Task: estimate the DFT (PBEsol) result for a 2D sheet of ScFeCl6 (strained +1% along both in-plane axes) (remark: doubtful).
Answer: harmonic mean of the directional hole effective masses 4.292 m0

Q: What does SevenNet-l3i5+D3(BJ) (machine-learned potential) give for tetragonal perovskite barium titanate?
A: The formation energy per atom is -3.18 eV per atom.
When it is measured, the formation enthalpy is -1660 kJ/mol (298 K, Barin's thermochemical tables).

Task: estimate the DFT (PBEsol) result for BaAl2ZrO6 [R32, no. 155] (at a pressure of 3 GPa).
Answer: harmonic mean of the directional hole effective masses 1.030 m0

Q: What does TPSS give for TaNbP2 [R-3m] (on the lattice of TaNbAs2)?
A: The DOS within ~0.2 eV of EF is 0.875 states/eV per atom.